Relaxed structures from a DFT study of interstitial Fe in LiTaO3 (R3c)

They can include metastable forms and reference structures, such as a clean host or a free molecule. Learned potentials proposed many of the starting structures, and made any amorphous part.

A periodic cell (FeLi16O48Ta16, charge +2), relaxed in r2SCAN with forces of up to 0.32 eV/Å left:
81
Lattice="5.1374 -8.8982 0 -5.1374 -8.8982 0 -5.1374 -2.9661 -9.201" pbc="T T T"
Li -7.688 -16.289 -9.177
Li -2.583 -16.295 -9.168
Li -5.136 -11.87 -9.16
Ta -7.663 -10.347 -8.519
Ta -2.613 -10.339 -8.517
Ta -5.141 -5.976 -8.521
Ta -5.14 -14.822 -8.378
O -4.234 -19.417 -7.57
O -1.605 -11.732 -7.568
O -4.433 -4.409 -7.565
O -4.131 -16.146 -7.458
O -6.788 -15.03 -7.461
O -1.616 -15.034 -7.505
O -4.491 -13.279 -7.47
O -6.712 -11.663 -7.509
O -4.228 -10.579 -7.524
O -1.94 -8.861 -7.51
O -7.056 -8.825 -7.526
O -4.124 -7.254 -7.522
Li -5.149 -17.736 -6.909
Li -2.602 -13.37 -6.913
Li -7.657 -13.348 -6.91
Li -5.139 -8.885 -6.853
Ta 0.004 -11.859 -6.473
Ta -2.545 -16.331 -6.166
Ta -5.131 -11.821 -6.165
Ta -2.603 -7.415 -6.165
O -3.56 -17.638 -5.189
O -3.165 -14.752 -5.227
O -6.18 -13.147 -5.225
O -0.926 -13.147 -5.183
O -3.493 -12.045 -5.189
O -0.663 -10.403 -5.182
O -5.775 -10.305 -5.205
O -3.585 -8.732 -5.202
O -0.93 -7.659 -5.216
O -6.05 -7.617 -5.197
O -3.223 -5.874 -5.198
O -3.552 -3.098 -5.18
Li -5.135 -14.814 -4.645
Li -7.672 -10.342 -4.583
Li -2.607 -10.35 -4.593
Li -5.13 -5.955 -4.59
Fe -0.003 -11.85 -4.013
Ta -2.578 -13.362 -3.902
Ta -5.138 -8.887 -3.856
Ta -0.021 -8.87 -3.902
Ta -2.546 -4.427 -3.9
O 0.827 -13.387 -2.965
O -1.744 -11.799 -2.965
O 0.913 -10.374 -2.953
O -1.664 -18.016 -2.918
O -1.581 -14.648 -2.901
O -4.201 -13.535 -2.917
O -4.102 -10.209 -2.916
O -1.629 -9.086 -2.896
O 0.646 -7.373 -2.921
O -4.502 -7.326 -2.921
O -1.581 -5.748 -2.917
O -1.92 -2.92 -2.907
Li -5.125 -11.836 -2.294
Li -2.586 -7.397 -2.288
Li 2.58 -7.419 -2.289
Li 0.025 -11.843 -1.777
Ta -0.019 -14.805 -1.576
Ta -2.544 -10.368 -1.573
Ta 2.565 -10.395 -1.57
Ta -0.001 -5.925 -1.611
O -3.562 -11.712 -0.66
O 1.906 -8.84 -0.661
O -3.482 -6.109 -0.657
O -1.013 -16.122 -0.631
O -0.621 -13.282 -0.567
O 1.559 -11.683 -0.559
O -0.928 -10.595 -0.557
O -3.19 -8.844 -0.625
O -1 -7.24 -0.627
O 1.638 -6.123 -0.621
O -0.644 -4.397 -0.627
O -0.935 -1.692 -0.619
Li -5.138 -8.88 -0.239

A periodic cell (FeLi16O48Ta16, charge +2, atomic moments summing to 2 μB), relaxed in r2SCAN with forces of up to 0.20 eV/Å left:
81
Lattice="5.1374 -8.8982 0 -5.1374 -8.8982 0 -5.1374 -2.9661 -9.201" pbc="T T T"
Li -7.687 -16.289 -9.169
Li -2.583 -16.295 -9.188
Li -5.123 -11.886 -9.174
Ta -7.65 -10.358 -8.521
Ta -2.611 -10.335 -8.52
Ta -5.145 -5.966 -8.521
Ta -5.143 -14.827 -8.38
O -4.218 -19.43 -7.577
O -1.621 -11.735 -7.557
O -4.453 -4.392 -7.564
O -4.131 -16.148 -7.458
O -6.799 -15.023 -7.476
O -1.621 -15.025 -7.511
O -4.495 -13.282 -7.473
O -6.718 -11.677 -7.499
O -4.228 -10.58 -7.523
O -7.042 -8.832 -7.522
O -1.948 -8.848 -7.516
O -4.131 -7.244 -7.522
Li -2.611 -13.372 -6.929
Li -7.68 -13.349 -6.88
Li -5.121 -8.889 -6.85
Li -0.023 -8.867 -6.892
Ta -0.014 -11.828 -6.46
Ta -2.528 -16.344 -6.181
Ta -5.137 -11.823 -6.171
Ta -2.608 -7.407 -6.172
O -0.652 -10.269 -5.304
O -3.543 -17.619 -5.186
O -3.163 -14.748 -5.233
O -6.178 -13.151 -5.219
O -0.939 -13.119 -5.165
O -3.504 -12.047 -5.185
O -5.781 -10.303 -5.213
O -3.583 -8.728 -5.207
O -6.042 -7.61 -5.197
O -0.93 -7.59 -5.21
O -3.226 -5.868 -5.205
O -3.579 -3.125 -5.158
Li -5.14 -14.808 -4.641
Li -7.671 -10.36 -4.577
Li -2.606 -10.343 -4.623
Li -5.128 -5.943 -4.579
Fe -0.03 -11.812 -3.991
Ta -2.607 -13.386 -3.906
Ta -5.14 -8.895 -3.858
Ta -0.031 -8.841 -3.923
Ta -2.535 -4.456 -3.878
O -1.746 -11.81 -2.972
O -1.664 -18.019 -2.92
O -1.572 -14.643 -2.896
O -4.216 -13.527 -2.911
O 0.905 -13.484 -2.895
O 0.908 -10.327 -2.947
O -4.105 -10.215 -2.918
O -1.636 -9.094 -2.923
O -4.505 -7.353 -2.903
O 0.654 -7.356 -2.927
O -1.568 -5.774 -2.908
O -1.933 -2.916 -2.91
Li -5.138 -11.828 -2.285
Li -2.59 -7.415 -2.295
Li 2.583 -7.426 -2.291
Li 0.029 -11.877 -1.76
Ta -0.007 -14.818 -1.566
Ta -2.541 -10.375 -1.582
Ta 2.556 -10.387 -1.576
Ta 0.005 -5.93 -1.601
O -3.562 -11.705 -0.656
O 1.907 -8.833 -0.658
O -1.009 -16.141 -0.616
O -0.616 -13.295 -0.56
O 1.557 -11.678 -0.563
O -0.923 -10.605 -0.573
O -3.174 -8.849 -0.633
O -0.977 -7.254 -0.616
O -3.475 -6.13 -0.632
O 1.646 -6.116 -0.622
O -0.643 -4.4 -0.624
O -0.937 -1.692 -0.629
Li -5.123 -8.894 -0.251

A periodic cell (FeLi16O48Ta16, charge +4, atomic moments summing to 2 μB), relaxed in r2SCAN with forces of up to 0.16 eV/Å left:
81
Lattice="5.1374 -8.8982 0 -5.1374 -8.8982 0 -5.1374 -2.9661 -9.201" pbc="T T T"
Li -7.675 -16.269 -9.183
Li -2.61 -16.291 -9.181
Li -5.124 -11.892 -9.175
Ta -7.639 -10.334 -8.533
Ta -2.636 -10.327 -8.531
Ta -5.142 -6.003 -8.536
Ta -5.139 -14.819 -8.368
O -4.242 -19.383 -7.555
O -1.629 -11.756 -7.557
O -4.4 -4.418 -7.555
O -1.589 -15.015 -7.483
O -6.738 -11.649 -7.486
O -4.237 -10.579 -7.52
O -1.94 -8.888 -7.491
O -7.047 -8.819 -7.521
O -4.121 -7.263 -7.519
O -4.109 -16.124 -7.444
O -6.781 -15.054 -7.445
O -4.515 -13.275 -7.448
Li -5.154 -17.689 -6.956
Li -7.616 -13.365 -6.959
Li -2.635 -13.395 -6.966
Li -5.135 -8.886 -6.839
Ta 0.004 -11.857 -6.604
Ta -2.517 -16.352 -6.176
Ta -5.127 -11.789 -6.174
Ta -2.634 -7.427 -6.175
O -3.552 -17.62 -5.172
O -3.141 -14.733 -5.226
O -6.21 -13.137 -5.225
O -3.514 -12.045 -5.161
O -5.786 -10.296 -5.198
O -3.587 -8.746 -5.196
O -0.923 -7.689 -5.221
O -6.037 -7.613 -5.191
O -3.216 -5.891 -5.175
O -0.882 -13.066 -5.119
O -0.613 -10.486 -5.112
O -3.648 -3.105 -5.116
Li -5.138 -14.816 -4.782
Li -7.667 -10.342 -4.577
Li -2.614 -10.349 -4.577
Li -5.13 -5.963 -4.581
Fe -0.005 -11.85 -3.989
Ta -2.642 -13.396 -3.899
Ta -5.139 -8.884 -3.852
Ta -0.012 -8.794 -3.894
Ta -2.487 -4.471 -3.895
O 0.807 -13.301 -2.998
O -1.657 -11.827 -2.997
O 0.851 -10.43 -2.992
O -1.662 -18.035 -2.905
O -1.581 -14.633 -2.894
O -4.228 -13.517 -2.89
O -4.086 -10.198 -2.905
O -1.616 -9.091 -2.894
O 0.679 -7.357 -2.894
O -4.518 -7.314 -2.912
O -1.582 -5.783 -2.893
O -1.936 -2.928 -2.904
Li -2.535 -16.336 -2.295
Li -5.118 -11.804 -2.308
Li -2.614 -7.406 -2.299
Li 0.018 -11.847 -1.731
Ta -0.042 -14.809 -1.561
Ta 2.578 -10.412 -1.559
Ta -2.535 -10.342 -1.561
Ta 0 -5.922 -1.586
O -3.561 -11.704 -0.662
O 1.911 -8.843 -0.665
O -3.487 -6.114 -0.658
O -1.018 -16.125 -0.623
O -0.614 -13.285 -0.551
O 1.554 -11.674 -0.55
O -3.189 -8.841 -0.613
O -0.983 -7.251 -0.608
O 1.638 -6.104 -0.602
O -0.663 -4.407 -0.608
O -0.933 -1.697 -0.611
O -0.933 -10.599 -0.545
Li -5.137 -8.885 -0.472

A periodic cell (FeLi16O48Ta16, charge +4, atomic moments summing to 3.9 μB), relaxed in r2SCAN with forces of up to 0.11 eV/Å left:
81
Lattice="5.1374 -8.8982 0 -5.1374 -8.8982 0 -5.1374 -2.9661 -9.201" pbc="T T T"
Li -7.672 -16.271 -9.188
Li -2.616 -16.303 -9.188
Li -5.139 -11.893 -9.194
Ta -5.152 -6.02 -8.553
Ta -7.663 -10.352 -8.525
Ta -2.65 -10.32 -8.536
Ta -5.13 -14.827 -8.344
O -1.644 -11.759 -7.593
O -4.386 -4.444 -7.575
O -4.244 -19.425 -7.543
O -1.594 -15.047 -7.491
O -6.731 -11.664 -7.493
O -4.245 -10.571 -7.514
O -1.937 -8.892 -7.493
O -7.048 -8.842 -7.521
O -4.118 -7.271 -7.525
O -4.114 -16.157 -7.45
O -6.777 -15.056 -7.434
O -4.499 -13.287 -7.432
Li -7.618 -13.369 -6.972
Li -5.153 -17.729 -6.946
Li -2.603 -13.41 -6.939
Li -5.138 -8.881 -6.84
Ta -0.041 -11.928 -6.617
Ta -2.522 -16.381 -6.186
Ta -5.125 -11.783 -6.18
Ta -2.632 -7.437 -6.176
O -0.98 -13.144 -5.263
O -3.554 -17.649 -5.176
O -3.195 -14.782 -5.226
O -6.211 -13.147 -5.232
O -5.794 -10.309 -5.188
O -3.59 -8.757 -5.204
O -0.928 -7.712 -5.219
O -6.045 -7.631 -5.193
O -3.224 -5.902 -5.17
O -3.524 -12.042 -5.15
O -0.597 -10.534 -5.097
O -3.68 -3.142 -5.114
Li -5.154 -14.841 -4.768
Li -7.674 -10.355 -4.571
Li -2.605 -10.35 -4.58
Li -5.155 -5.967 -4.642
Ta -2.643 -13.437 -3.952
Fe 0.002 -11.87 -3.933
Ta -5.129 -8.888 -3.85
Ta 0.006 -8.804 -3.882
Ta -2.47 -4.479 -3.915
O 0.794 -13.287 -2.991
O -1.624 -11.864 -2.995
O -1.632 -18.029 -2.879
O -1.567 -14.641 -2.919
O -4.219 -13.536 -2.907
O 0.913 -10.341 -2.923
O -4.076 -10.21 -2.911
O -1.609 -9.122 -2.899
O 0.68 -7.354 -2.9
O -4.508 -7.319 -2.912
O -1.583 -5.795 -2.904
O -1.953 -2.937 -2.91
Li -2.536 -16.337 -2.304
Li -5.115 -11.818 -2.328
Li -2.605 -7.418 -2.302
Li 0.021 -11.83 -1.664
Ta -0.051 -14.82 -1.559
Ta -2.543 -10.354 -1.556
Ta 2.565 -10.401 -1.555
Ta -0.006 -5.93 -1.592
O -3.56 -11.727 -0.676
O 1.906 -8.835 -0.654
O -3.496 -6.127 -0.655
O -1.027 -16.129 -0.628
O -0.607 -13.291 -0.55
O -3.199 -8.857 -0.617
O -0.995 -7.255 -0.615
O 1.637 -6.1 -0.609
O -0.675 -4.417 -0.622
O -0.928 -1.708 -0.61
O 1.558 -11.673 -0.533
O -0.94 -10.613 -0.534
Li -5.151 -8.896 -0.501

A periodic cell (FeLi16O48Ta16, atomic moments summing to 2.1 μB), relaxed in r2SCAN with forces of up to 0.34 eV/Å left:
81
Lattice="5.1374 -8.8982 0 -5.1374 -8.8982 0 -5.1374 -2.9661 -9.201" pbc="T T T"
Li -2.553 -16.301 -9.168
Li -5.152 -11.848 -9.174
Ta -7.647 -10.363 -8.516
Ta -2.613 -10.344 -8.514
Ta -5.152 -5.976 -8.51
Ta -5.144 -14.833 -8.382
O -4.201 -19.445 -7.572
O -1.624 -11.723 -7.568
O -4.459 -4.424 -7.594
O -4.153 -16.177 -7.478
O -1.656 -15.071 -7.54
O -6.798 -15.01 -7.473
O -4.465 -13.304 -7.477
O -6.677 -11.689 -7.521
O -4.228 -10.577 -7.517
O -7.048 -8.845 -7.519
O -1.944 -8.839 -7.528
O -4.137 -7.263 -7.517
Li -2.55 -13.383 -6.889
Li -7.708 -13.307 -6.876
Li -0.019 -8.903 -6.879
Li -5.143 -8.89 -6.844
Ta -0.015 -11.857 -6.408
Ta -2.569 -16.33 -6.163
Ta -5.112 -11.858 -6.161
Ta -2.584 -7.415 -6.165
O -0.971 -13.349 -5.333
O -0.728 -10.282 -5.288
O -3.445 -3.145 -5.274
O -3.57 -17.666 -5.209
O -3.217 -14.802 -5.229
O -6.122 -13.176 -5.213
O -3.452 -12.047 -5.212
O -5.766 -10.335 -5.199
O -3.589 -8.725 -5.201
O -6.063 -7.643 -5.204
O -0.938 -7.605 -5.211
O -3.233 -5.879 -5.209
Li -5.119 -14.816 -4.578
Li -7.675 -10.367 -4.594
Li -2.612 -10.336 -4.587
Li -5.126 -6.005 -4.598
Fe -0.087 -11.937 -4.044
Ta -2.473 -13.358 -3.943
Ta -5.145 -8.9 -3.853
Ta -0.038 -8.928 -3.922
Ta -2.587 -4.402 -3.927
O -1.668 -18.005 -2.915
O -1.561 -14.687 -2.905
O -4.174 -13.569 -2.927
O 0.86 -13.517 -2.916
O -1.852 -11.775 -2.892
O 0.964 -10.313 -2.928
O -4.133 -10.223 -2.905
O -1.658 -9.1 -2.908
O -4.492 -7.364 -2.907
O 0.627 -7.4 -2.927
O -1.577 -5.741 -2.927
O -1.925 -2.911 -2.916
Li -5.113 -11.883 -2.302
Li -2.556 -7.392 -2.285
Li 2.549 -7.411 -2.286
Li -0.004 -11.823 -1.786
Ta 0.009 -5.911 -1.678
Ta -0.004 -14.828 -1.561
Ta -2.567 -10.376 -1.562
Ta 2.56 -10.389 -1.571
O -1.008 -16.153 -0.618
O -0.638 -13.29 -0.574
O -3.566 -11.72 -0.638
O 1.548 -11.695 -0.577
O -0.926 -10.591 -0.561
O -3.209 -8.84 -0.625
O 1.897 -8.849 -0.645
O -1.007 -7.24 -0.642
O -3.484 -6.112 -0.629
O 1.642 -6.145 -0.635
O -0.635 -4.396 -0.645
O -0.939 -1.69 -0.621
Li -5.132 -8.899 -0.088
Li 2.561 -4.453 0.001

A periodic cell (FeLi16O48Ta16, charge +1, atomic moments summing to 3 μB), relaxed in r2SCAN with forces of up to 0.21 eV/Å left:
81
Lattice="5.1374 -8.8982 0 -5.1374 -8.8982 0 -5.1374 -2.9661 -9.201" pbc="T T T"
Li -7.688 -16.296 -9.175
Li -2.571 -16.297 -9.168
Li -5.134 -11.861 -9.184
Ta -7.669 -10.353 -8.516
Ta -2.594 -10.337 -8.511
Ta -5.152 -5.983 -8.513
Ta -5.135 -14.822 -8.368
O -4.213 -19.449 -7.582
O -1.595 -11.716 -7.583
O -4.44 -4.434 -7.565
O -4.146 -16.167 -7.467
O -6.794 -15.007 -7.47
O -1.64 -15.048 -7.516
O -4.469 -13.286 -7.467
O -6.691 -11.674 -7.517
O -4.218 -10.569 -7.519
O -7.053 -8.835 -7.522
O -1.935 -8.834 -7.522
O -4.131 -7.26 -7.518
Li -2.558 -13.36 -6.89
Li -7.679 -13.328 -6.889
Li -0.017 -8.89 -6.888
Li -5.134 -8.879 -6.85
Ta 0.006 -11.887 -6.426
Ta -2.557 -16.337 -6.163
Ta -5.13 -11.821 -6.178
Ta -2.59 -7.406 -6.164
O -1.021 -13.219 -5.278
O -0.664 -10.3 -5.303
O -3.554 -17.651 -5.193
O -3.226 -14.789 -5.22
O -6.142 -13.158 -5.215
O -3.487 -12.031 -5.193
O -5.773 -10.307 -5.206
O -3.583 -8.723 -5.205
O -6.058 -7.614 -5.197
O -0.936 -7.608 -5.206
O -3.228 -5.869 -5.203
O -3.487 -3.133 -5.242
Li -7.666 -10.362 -4.588
Li -2.613 -10.327 -4.599
Li -5.142 -5.943 -4.618
Li 0.001 -5.934 -4.598
Fe -0.08 -11.764 -3.988
Ta -2.585 -13.37 -3.933
Ta -5.134 -8.882 -3.854
Ta -0.034 -8.905 -3.913
Ta -2.54 -4.42 -3.908
O -1.642 -17.993 -2.898
O -1.564 -14.643 -2.921
O -4.217 -13.55 -2.934
O 0.871 -13.433 -2.939
O -1.842 -11.83 -2.901
O 0.987 -10.271 -2.895
O -4.121 -10.212 -2.908
O -1.654 -9.114 -2.919
O 0.633 -7.373 -2.92
O -4.487 -7.333 -2.918
O -1.585 -5.751 -2.918
O -1.923 -2.905 -2.91
Li -2.569 -16.303 -2.295
Li -5.126 -11.857 -2.288
Li -2.57 -7.409 -2.286
Li 0.04 -11.83 -1.745
Ta 0 -14.796 -1.587
Ta -2.561 -10.383 -1.561
Ta 2.573 -10.375 -1.56
Ta 0.007 -5.941 -1.626
O -1.006 -16.109 -0.633
O -0.611 -13.273 -0.575
O -3.565 -11.723 -0.643
O 1.564 -11.673 -0.554
O -0.925 -10.593 -0.564
O -3.2 -8.845 -0.627
O 1.916 -8.826 -0.641
O -1.001 -7.254 -0.636
O -3.477 -6.113 -0.645
O 1.646 -6.118 -0.628
O -0.644 -4.402 -0.634
O -0.918 -1.687 -0.614
Li -5.134 -8.871 -0.169

A periodic cell (FeLi16O48Ta16, charge +3, atomic moments summing to 1 μB), relaxed in r2SCAN with forces of up to 0.24 eV/Å left:
81
Lattice="5.1374 -8.8982 0 -5.1374 -8.8982 0 -5.1374 -2.9661 -9.201" pbc="T T T"
Li -7.68 -16.275 -9.174
Li -2.6 -16.291 -9.172
Li -5.129 -11.887 -9.166
Ta -7.648 -10.344 -8.532
Ta -2.625 -10.332 -8.529
Ta -5.146 -5.987 -8.532
Ta -5.139 -14.818 -8.376
O -4.24 -19.4 -7.579
O -1.61 -11.742 -7.568
O -4.422 -4.403 -7.566
O -4.115 -16.131 -7.457
O -6.788 -15.044 -7.461
O -1.602 -15.018 -7.498
O -4.504 -13.274 -7.463
O -6.726 -11.658 -7.497
O -4.231 -10.579 -7.526
O -1.938 -8.875 -7.503
O -7.053 -8.823 -7.526
O -4.126 -7.256 -7.524
Li -5.144 -17.712 -6.921
Li -7.642 -13.363 -6.917
Li -2.623 -13.376 -6.922
Li -5.136 -8.887 -6.845
Ta 0.005 -11.847 -6.535
Ta -2.526 -16.337 -6.174
Ta -5.13 -11.805 -6.172
Ta -2.622 -7.423 -6.176
O -3.555 -17.618 -5.188
O -3.147 -14.737 -5.224
O -6.198 -13.142 -5.225
O -3.507 -12.049 -5.179
O -5.782 -10.298 -5.207
O -3.585 -8.741 -5.203
O -0.923 -7.673 -5.222
O -6.039 -7.615 -5.2
O -3.216 -5.883 -5.194
O -0.907 -13.093 -5.148
O -0.62 -10.448 -5.148
O -3.609 -3.109 -5.15
Li -5.136 -14.814 -4.678
Li -2.599 -10.357 -4.588
Li -7.676 -10.344 -4.583
Li -5.13 -5.952 -4.59
Fe -0.001 -11.862 -3.988
Ta -2.615 -13.377 -3.89
Ta -5.139 -8.886 -3.854
Ta -0.014 -8.825 -3.897
Ta -2.515 -4.456 -3.894
O 0.826 -13.355 -2.97
O -1.714 -11.819 -2.968
O 0.876 -10.399 -2.976
O -1.666 -18.028 -2.919
O -1.582 -14.644 -2.895
O -4.224 -13.522 -2.906
O -4.092 -10.205 -2.917
O -1.619 -9.084 -2.897
O 0.669 -7.357 -2.913
O -4.51 -7.319 -2.923
O -1.581 -5.775 -2.908
O -1.93 -2.924 -2.908
Li -2.541 -16.328 -2.291
Li -5.128 -11.816 -2.297
Li -2.602 -7.409 -2.29
Li 0.011 -11.854 -1.748
Ta -0.027 -14.809 -1.571
Ta -2.538 -10.361 -1.576
Ta 2.567 -10.402 -1.571
Ta -0.002 -5.924 -1.595
O -3.566 -11.706 -0.662
O 1.91 -8.837 -0.667
O -3.482 -6.117 -0.658
O -1.016 -16.126 -0.628
O -0.616 -13.29 -0.556
O 1.554 -11.676 -0.56
O -0.932 -10.6 -0.555
O -3.185 -8.844 -0.625
O -0.984 -7.248 -0.618
O 1.638 -6.108 -0.611
O -0.656 -4.402 -0.62
O -0.938 -1.693 -0.62
Li -5.134 -8.885 -0.308

A periodic cell (FeLi16O48Ta16, charge +3, atomic moments summing to 2.9 μB), relaxed in r2SCAN with forces of up to 0.15 eV/Å left:
81
Lattice="5.1374 -8.8982 0 -5.1374 -8.8982 0 -5.1374 -2.9661 -9.201" pbc="T T T"
Li -7.672 -16.26 -9.174
Li -2.604 -16.292 -9.176
Li -5.132 -11.881 -9.18
Ta -7.673 -10.352 -8.518
Ta -2.631 -10.312 -8.525
Ta -5.149 -5.989 -8.538
Ta -5.129 -14.818 -8.371
O -4.244 -19.438 -7.553
O -1.62 -11.73 -7.583
O -4.408 -4.419 -7.565
O -4.117 -16.149 -7.469
O -6.78 -15.039 -7.461
O -1.607 -15.036 -7.501
O -4.496 -13.275 -7.457
O -6.727 -11.665 -7.5
O -4.236 -10.564 -7.516
O -1.926 -8.868 -7.496
O -7.057 -8.836 -7.522
O -4.118 -7.251 -7.524
Li -5.14 -17.736 -6.905
Li -7.637 -13.365 -6.933
Li -2.598 -13.383 -6.916
Li -5.137 -8.872 -6.841
Ta -0.04 -11.908 -6.527
Ta -2.532 -16.355 -6.182
Ta -5.134 -11.791 -6.179
Ta -2.61 -7.421 -6.174
O -1.01 -13.179 -5.279
O -3.561 -17.635 -5.193
O -3.21 -14.778 -5.221
O -6.2 -13.141 -5.226
O -3.521 -12.043 -5.173
O -5.788 -10.298 -5.199
O -3.584 -8.74 -5.21
O -0.922 -7.674 -5.216
O -6.047 -7.619 -5.201
O -3.21 -5.882 -5.189
O -0.615 -10.469 -5.117
O -3.632 -3.126 -5.117
Li -5.153 -14.828 -4.696
Li -2.536 -19.234 -4.555
Li -2.604 -10.35 -4.58
Li -5.14 -5.96 -4.628
Fe -0.009 -11.874 -3.975
Ta -2.632 -13.411 -3.936
Ta -5.126 -8.88 -3.854
Ta 0.008 -8.811 -3.872
Ta -2.489 -4.457 -3.894
O 0.821 -13.335 -2.99
O -1.69 -11.836 -3
O -1.631 -18.01 -2.894
O -1.574 -14.641 -2.916
O -4.222 -13.522 -2.909
O 0.951 -10.275 -2.911
O -4.079 -10.206 -2.925
O -1.615 -9.092 -2.898
O -4.5 -7.312 -2.925
O 0.678 -7.335 -2.905
O -1.58 -5.78 -2.899
O -1.932 -2.92 -2.902
Li -2.534 -16.321 -2.292
Li -5.119 -11.81 -2.302
Li -2.599 -7.413 -2.286
Li 0.028 -11.823 -1.734
Ta -0.034 -14.804 -1.574
Ta -2.538 -10.361 -1.574
Ta 2.566 -10.38 -1.562
Ta -0.002 -5.919 -1.585
O -3.56 -11.711 -0.669
O -3.49 -6.121 -0.655
O -1.018 -16.111 -0.631
O -0.608 -13.276 -0.57
O 1.563 -11.665 -0.551
O -0.929 -10.6 -0.558
O -3.188 -8.849 -0.629
O 1.919 -8.818 -0.646
O -0.99 -7.242 -0.61
O 1.641 -6.088 -0.604
O -0.665 -4.399 -0.621
O -0.922 -1.688 -0.611
Li -5.138 -8.877 -0.331

A periodic cell (FeLi16O48Ta16, charge +3, atomic moments summing to 4.8 μB), relaxed in r2SCAN:
81
Lattice="5.1374 -8.8982 0 -5.1374 -8.8982 0 -5.1374 -2.9661 -9.201" pbc="T T T"
Li -7.676 -16.27 -9.178
Li -2.61 -16.291 -9.179
Li -5.128 -11.89 -9.183
Ta -7.645 -10.348 -8.534
Ta -2.621 -10.323 -8.535
Ta -5.155 -5.991 -8.538
Ta -5.138 -14.818 -8.336
O -4.227 -19.407 -7.58
O -1.61 -11.733 -7.588
O -4.425 -4.415 -7.583
O -1.612 -15.025 -7.498
O -6.716 -11.663 -7.502
O -4.228 -10.574 -7.522
O -1.94 -8.864 -7.506
O -7.046 -8.827 -7.526
O -4.13 -7.257 -7.523
O -4.126 -16.151 -7.446
O -6.795 -15.025 -7.446
O -4.483 -13.278 -7.447
Li -5.155 -17.742 -6.907
Li -2.584 -13.367 -6.901
Li -7.659 -13.339 -6.912
Li -5.133 -8.885 -6.843
Ta 0.004 -11.86 -6.553
Ta -2.522 -16.352 -6.18
Ta -5.126 -11.792 -6.179
Ta -2.631 -7.424 -6.179
O -3.541 -17.626 -5.176
O -3.173 -14.757 -5.225
O -6.173 -13.153 -5.224
O -0.958 -13.081 -5.204
O -3.511 -12.033 -5.169
O -0.587 -10.411 -5.195
O -5.787 -10.299 -5.205
O -3.586 -8.745 -5.206
O -6.037 -7.612 -5.199
O -0.927 -7.649 -5.222
O -3.227 -5.898 -5.179
O -3.595 -3.165 -5.197
Li -5.134 -14.82 -4.697
Li -7.676 -10.364 -4.594
Li -2.586 -10.344 -4.599
Li -5.149 -5.943 -4.616
Ta -2.636 -13.396 -3.919
Fe -0.003 -11.846 -3.881
Ta -5.138 -8.885 -3.85
Ta -0.021 -8.801 -3.917
Ta -2.489 -4.463 -3.918
O -1.656 -18.02 -2.906
O -1.565 -14.625 -2.914
O -4.233 -13.524 -2.912
O 0.857 -13.375 -2.94
O -1.748 -11.833 -2.941
O 0.895 -10.345 -2.938
O -4.099 -10.203 -2.907
O -1.618 -9.109 -2.912
O -4.507 -7.329 -2.91
O 0.673 -7.347 -2.918
O -1.574 -5.783 -2.913
O -1.951 -2.918 -2.92
Li -2.537 -16.319 -2.303
Li -5.134 -11.816 -2.31
Li -2.599 -7.416 -2.3
Ta -0.017 -14.805 -1.569
Li 0.008 -11.851 -1.641
Ta -2.549 -10.368 -1.566
Ta 2.563 -10.392 -1.564
Ta -0.002 -5.924 -1.598
O -3.572 -11.713 -0.66
O 1.907 -8.829 -0.662
O -3.476 -6.12 -0.655
O -1.017 -16.122 -0.636
O -3.188 -8.842 -0.628
O -0.981 -7.257 -0.623
O 1.64 -6.099 -0.616
O -0.667 -4.406 -0.622
O -0.935 -1.696 -0.624
O -0.606 -13.292 -0.541
O 1.553 -11.663 -0.54
O -0.942 -10.606 -0.536
Li -5.139 -8.883 -0.363

A periodic cell (FeLi16O48Ta16, charge +6), relaxed in r2SCAN with forces of up to 0.24 eV/Å left:
81
Lattice="5.1374 -8.8982 0 -5.1374 -8.8982 0 -5.1374 -2.9661 -9.201" pbc="T T T"
Li -7.665 -7.461 -9.185
Ta -7.707 -10.383 -8.703
Ta -5.179 -14.911 -8.428
Ta -2.612 -10.305 -8.43
Ta -5.056 -5.93 -8.426
O -4.139 -19.533 -7.488
O -6.698 -11.621 -7.497
O -7.138 -8.901 -7.487
O -4.18 -16.195 -7.39
O -1.618 -15.062 -7.433
O -6.798 -15.042 -7.43
O -4.525 -13.321 -7.436
O -1.563 -11.673 -7.443
O -4.219 -10.527 -7.384
O -1.916 -8.836 -7.433
O -4.124 -7.267 -7.435
O -4.434 -4.428 -7.389
Li -5.152 -17.867 -7.035
Li -7.637 -13.323 -7.048
Li -5.191 -8.844 -7.046
Li -2.572 -13.35 -6.804
Ta -5.101 -11.937 -6.255
Ta -0.082 -11.862 -6.251
Li -7.712 -10.383 -6.256
Ta -2.524 -16.255 -6.242
Ta -2.572 -7.422 -6.161
O -3.191 -14.819 -5.173
O -6.222 -13.104 -5.175
O -0.994 -13.15 -5.174
O -3.538 -12.083 -5.169
O -0.528 -10.303 -5.182
O -3.573 -8.775 -5.157
O -6.087 -7.734 -5.171
O -3.246 -5.871 -5.161
O -0.902 -7.606 -5.148
O -3.332 -17.912 -5.025
O -6.148 -10.415 -5.034
O -3.382 -2.838 -5.028
Li -5.101 -14.77 -4.564
Li -0.069 -14.825 -4.57
Li -2.541 -10.443 -4.558
Fe 2.568 -10.395 -4.05
Ta -2.569 -13.349 -3.853
Ta -5.017 -8.881 -3.854
Ta -0.079 -8.803 -3.854
Ta -2.619 -4.572 -3.861
O -1.682 -18.119 -2.895
O -1.561 -14.677 -2.888
O -4.221 -13.553 -2.883
O 0.893 -13.535 -2.884
O -1.921 -11.811 -2.892
O -4.137 -10.259 -2.887
O 1.117 -10.199 -2.897
O -4.521 -7.399 -2.852
O 0.683 -7.356 -2.892
O -1.565 -5.74 -2.868
O -2 -2.841 -2.9
O -1.605 -9.124 -2.85
Li -5.111 -11.867 -2.272
Li -0.017 -11.881 -2.273
Li -2.564 -7.416 -2.328
Li 2.566 -7.386 -2.269
Ta -0.07 -14.821 -1.554
Ta -2.543 -10.452 -1.553
Ta 0.043 -5.873 -1.553
Ta 2.573 -10.382 -1.294
O -1.041 -16.148 -0.564
O -0.914 -10.626 -0.553
O -3.228 -8.874 -0.644
O -0.983 -7.257 -0.649
O -3.502 -6.118 -0.641
O -0.623 -4.379 -0.558
O -0.66 -13.302 -0.544
O 1.601 -11.751 -0.478
O -3.566 -11.72 -0.543
O 1.866 -8.855 -0.484
O 1.65 -6.126 -0.54
O -0.891 -1.638 -0.483
Li 0.02 -17.735 -0.006
Li -2.571 -13.345 -0.017
Li -0.064 -8.911 -0.003
